hexagonal BaAlSi (P-6m2), on the lattice of BaAlGe by PBE+D3(BJ) => incompressibility 43 GPa
LiGaGe (F-43m) by DFT-LDA => formation energy from the elements -0.31 eV per atom
fluorite CaF2, +1% biaxial strain in the (111) plane by PBE+D3 => V/N 14.1 Å3/atom; vs experiment: unstrained CaF2 (Fm-3m): volume 13.59 Å³/atom (298 K, diffraction)
cubic Li2AuSn (F-43m), at 16 GPa by PET-OMAD-S (machine-learned potential) => V/N 14.1 Å3/atom; vs experiment: Li2AuSn (F-43m) at ambient pressure: volume 16.68 Å³/atom (diffraction)